| formula | symmetry | system | theory | atomic volume [Å³/atom] | measured |
|---|---|---|---|---|---|
| Ti-Cu-Ag compound Ti2Cu3Ag3 | #25 | under biaxial strain of +2.4% in the (001) plane | r2SCAN | 15.3 | - |
| Nb-Ni compound Nb7Ni | #166 | - | SevenNet-l3i5 (machine-learned potential) | 17.6 | - |
| RbYbSe2 (rubidium ytterbium selenide) | #194 | - | HSE06 | 29.5 | - |
| L21 FeCo2Ga | - | under biaxial strain of -1.6% in the (001) plane | PBEsol | 11.1 | unstrained FeCo2Ga (Fm-3m): volume 11.80 Å³/atom (diffraction) |
| pyrite-type lead dioxide | - | [001] axis strained uniaxially by +3% | TM | 13.2 | unstrained PbO2 (P42/mnm): volume 13.87 Å³/atom (diffraction) |
| Zr-Au-Sn compound Zr6AuSn | #200 | - | r2SCAN | 21.5 | - |
| Ti-Ru-Cu compound Ti4Ru3Cu | #12 | - | r2SCAN | 14.4 | - |
| Ir-Ni-Cu-Al compound IrNi3Cu3Al | #160 | - | r2SCAN | 11.7 | - |
| Ni-Ru compound NiRu7 | #225 | - | PBEsol | 13.0 | - |
| CoPtNi2Si4 (cobalt platinum nickel silicide) | #42 | I4mm site ordering, fraction of unlike pairs = 100% | r2SCAN | 12.0 | - |
| Cu-Zn-Pb compound Cu5Zn4Pb | #123 | - | PET-OMAD-S (machine-learned potential) | 13.9 | - |
| Ru2As3Bi | #6 | - | r2SCAN | 18.7 | - |